DFT results

Compound	Symmetry	System	observed	Theory	Remark	Result
beta-Ge3N4	P63/m	(0001) surface, 7.8 Å film	-	HSE06@PBE	-	ionization potential 6.78 eV
Mo₃Si₅C₈	P3m1	N_C center (site 4 of 8), 4.17% N doping	-	DFT-LDA	-	mean density of states in a window of roughly ±0.4 eV centred on EF 0.398 states/eV per atom
AlSb	-	(110)-oriented surface, thickness t = 13.2 Å	-	r²SCAN	-	specific surface energy 0.65 J m-2
rock-salt SrS	Fm-3m	-	volume = 27.26 Å³/atom (diffraction)	DFT-LDA	-	V/N 25.8 Å3/atom
Sn₅GeC₆	P31m	-	-	DFT-LDA	-	incompressibility 153 GPa
InGaAlAs₃	Imm2	-	-	GGA-PBE	-	orientationally averaged effective hole mass (harmonic average) 0.095 m_0
sudovikovite (PtSe₂)	-	2D sheet, 2-layer stack	-	optB88-vdW	-	ionization potential 5.22 eV
FeCo2Zn	P4/mmm	-	-	GGA-PBE	-	V/N 11.7 Å3/atom
Ca₃Cu₂O₄Cl₂	I4/mmm	-	-	GGA-PBE	-	mean density of states in a window of roughly ±0.4 eV centred on EF 0.143 states/eV per atom
RuIr	P4/mmm	neutral Ru vacancy, 32-atom cell	-	GGA-PBE	-	mean outward displacement of first-shell atoms from the defect site -0.011 Å; maximum atomic displacement in the host lattice 0.017 Å
ordered Sc₀.₇₅Al₀.₂₅N	Pm3̄m	neutral V_Sc center, 32-atom supercell	-	vdW-DF-cx	doubtful: the moment doesn't fit the electron count, so bands are partly filled on this k-mesh	net μ_spin per cell 0.829 μB; largest atomic spin magnetic moment 0.117 μB
Au₂Cu₃	C2/m	-	-	PET-OMat-S (machine-learned potential)	-	V/N 14.4 Å3/atom
InAlO₃	R32	-	-	GGA-PBEsol	-	computed largest spacing between adjacent energy levels near the Fermi level 2.240 eV; computed E_LUMO − E_HOMO 2.240 eV
CuI	P3m1	sheet, 3 layers	-	PBE+D3(BJ)+SOC	-	electron band mass 0.31 m_0
TiS₂	P3̄m1	neutral Sᵢ center, supercell size: 27 atoms, chemical potential limit: S-rich	-	DFT-LDA	doubtful: it includes the strain energy of another functional's geometry	E_form 1.90 eV
RhCuAl₄	I422	-	-	PET-OMAD-S (machine-learned potential)	-	G_Hill 17.29 GPa; VRH-averaged elastic modulus E 49.37 GPa; C11 136.8 GPa; C12 134.0 GPa; C13 77.77 GPa; C33 179.0 GPa